vdW-DF3-opt2 predicts that LiSn2As2 in R-3m has a length of lattice vector a of 4.016 Å and a c of 25.261 Å.
HSE gives HoN in Fm-3m, no. 225 a length of lattice vector a of 4.849 Å. When HoN (Fm-3m) is measured, a = 4.875 Å (NaCl type).
r²SCAN gives L12 ZrRh3 a length of lattice vector a of 3.931 Å. In the lab, it shows a = 3.926 Å (Cu3Au type).
AM05 gives C16 CuAl2 a length of lattice vector a of 6.020 Å and a c of 4.776 Å. When it is measured, a = 6.06 Å (C16).
r²SCAN predicts that cubic RbCaF3 has a length of lattice vector a of 4.447 Å. In experiments on it, a = 4.452 Å (cubic perovskite, X-ray powder diffraction).
r2SCAN0 gives In in I4/mmm a length of lattice vector a of 3.270 Å and a c of 4.844 Å. Experimentally, it has a = 3.25, c = 4.95 Å (tetragonal, 298 K).
LAK predicts that cubic BaZrO3 in Pm-3m, no. 221 has a length of lattice vector a of 4.240 Å. When it is measured, a = 4.193 Å (cubic perovskite).
revTPSS gives MgCr2O4 in Cmcm, no. 63 a length of lattice vector a of 2.840 Å, a length of lattice vector b of 9.497 Å and a c of 9.693 Å. Experimentally, it has a = 2.851, b = 9.489, c = 9.679 Å (powder, X-ray diffraction, on the paper's own axes).
revPBE+D3 gives In(OH)3 in R-3, no. 148 a length of lattice vector a of 11.365 Å and a c of 6.889 Å.
HSE predicts that H4B2O4 in P21/c, no. 14 has a length of lattice vector a of 8.819 Å, a length of lattice vector b of 7.652 Å, a c of 8.107 Å and a β of 126.41 °.
optB88-vdW gives TiS3 in P21/m, no. 11 a length of lattice vector a of 5.018 Å, a length of lattice vector b of 3.415 Å, a c of 8.860 Å and a β of 97.05 °. Experiment gives it a = 4.973, b = 3.405, c = 8.815 Å (powder XRD at room temperature, on the paper's own axes).
r2SCAN0 predicts that hercynite (FeAl2O4) has a length of lattice vector a of 8.098 Å. In the lab, it shows a = 8.12 Å (H1_1 (spinel type), diffraction).
PBE0 gives Bi4GeTe7 in P-3m1, no. 164 a length of lattice vector a of 4.360 Å and a c of 25.331 Å. Experimentally, it has a = 4.36 Å (GeSb4Te7 type, trigonal).
r²SCAN predicts that Na2SO3 in P-3, no. 147 has a length of lattice vector a of 5.450 Å and a c of 6.051 Å. In the lab, Na2SO3 (P-3) shows a = 5.451, c = 6.152 Å (hexagonal).
GGA-PBEsol gives NbBr5 in P-1 a length of lattice vector a of 6.614 Å, a length of lattice vector b of 7.138 Å, a c of 9.644 Å, an interaxial angle alpha of 108.98 °, a β of 90.86 ° and a unit-cell parameter γ of 116.08 °.
HSE predicts that K2O2 in Cmce, no. 64 has a length of lattice vector a of 6.729 Å, a length of lattice vector b of 6.993 Å and a c of 6.495 Å. In the lab, it shows a = 6.736, b = 7.001, c = 6.479 Å (diffraction, on the paper's own axes).
HSE06+D3 gives V2CAs MAX phase a length of lattice vector a of 3.037 Å and a c of 11.014 Å. When it is measured, a = 3.11, c = 11.3 Å (MAX phase).
r2SCANh gives Heusler Ni2NbGa in Fm-3m a length of lattice vector a of 5.918 Å. Experimentally, it has a = 5.958 Å (Cu2MnAl type).
OFR2 gives spinel Sn3N4 a length of lattice vector a of 9.048 Å. When it is measured, a = 9.033 Å (powder X-ray diffraction).
B3LYP gives CsGdCdSe3 in Cmcm, no. 63 a length of lattice vector a of 4.400 Å, a length of lattice vector b of 16.596 Å and a c of 11.502 Å. In experiments on it, a = 4.278, b = 15.832, c = 11.155 Å (153 K, diffraction, on the paper's own axes).
GGA-PBEsol predicts that NiAs-type PtSn in P63/mmc has a length of lattice vector a of 4.123 Å and a c of 5.438 Å. Measurements on it find a = 4.11, c = 5.44 Å (NiAs type (B8)).
LDA gives C40 CrSi2 in P6222, no. 180 a length of lattice vector a of 4.335 Å and a c of 6.270 Å. Experimentally, CrSi2 (P6222) has a = 4.428, c = 6.369 Å (hexagonal CrSi2 type, 300 K).
optB86b-vdW gives GdPt2 in Fd-3m, no. 227 a length of lattice vector a of 7.674 Å. Measurements on GdPt2 (Fd-3m) find a = 7.577 Å (C15 Cu2Mg type).
r²SCAN predicts that NaMnF3 in Pnma has a length of lattice vector a of 5.746 Å, a length of lattice vector b of 7.952 Å and a c of 5.495 Å. In experiments on it, a = 5.747, b = 8.004, c = 5.548 Å (diffraction, on the paper's own axes).
r2SCAN+D3 predicts that Ba4Ga4SnSe12 in P-421c, no. 114 has a length of lattice vector a of 13.670 Å and a c of 6.489 Å. In experiments on it, a = 13.607, c = 6.51 Å (tetragonal).
revPBE+D3 gives Gd4GaSbS9 in Aea2, no. 41 a length of lattice vector a of 13.436 Å, a length of lattice vector b of 13.710 Å and a c of 13.820 Å. Experimentally, it has a = 13.573, b = 13.896, c = 14.098 Å (293 K, diffraction, on the paper's own axes).
PBE+D3 predicts that gamma-LiAlO2 has a length of lattice vector a of 5.161 Å and a c of 6.248 Å. When LiAlO2 (P41212) is measured, a = 5.181, c = 6.309 Å (γ-NaAlO2 type).
LAK gives L12 Mn3Ir a length of lattice vector a of 3.920 Å. Experimentally, Mn3Ir (Pm-3m) has a = 3.794 Å (γ', ordered Cu3Au type).
r²SCAN predicts that C15 HfCo2 in Fd-3m, no. 227 has a length of lattice vector a of 6.895 Å. In experiments on HfCo2 (Fd-3m), a = 6.918 Å (C15 Cu2Mg type).
RPBE predicts that defect chalcopyrite HgGa2S4 in I-4, no. 82 has a length of lattice vector a of 5.753 Å and a c of 10.557 Å. Experiment gives it a = 5.507, c = 10.23 Å (defect chalcopyrite, 298 K).
GGA-PBEsol predicts that B20 PtAl has a length of lattice vector a of 4.869 Å. When PtAl (P213) is measured, a = 4.866 Å (FeSi type).
B3LYP predicts that alpha-KNO3 has a length of lattice vector a of 6.640 Å, a length of lattice vector b of 5.471 Å and a c of 9.279 Å. Experimentally, KNO3 (Pnma) has a = 6.431, b = 5.414, c = 9.166 Å (298 K, diffraction, on the paper's own axes).